Simulation summary

LDA run on Fe3Ga in No. 225, on the lattice of Fe3Si finished: density of electronic states g(E) within roughly 0.2 eV on either side of the Fermi level = 0.867 states/eV per atom, mean carrier speed at the Fermi energy = 2.329 10⁵ m/s, spin polarization near the Fermi level = -15.02 %, maximum atom-resolved spin moment = 2.303 Bohr magnetons; vs measured: unstrained Fe3Ga (Fm-3m): ordered moment = 1.7 μB (for Fe)
GGA-PBEsol run on Ge2Sn in No. 164 finished: density of electronic states g(E) within roughly 0.2 eV on either side of the Fermi level = 0.057 states/eV per atom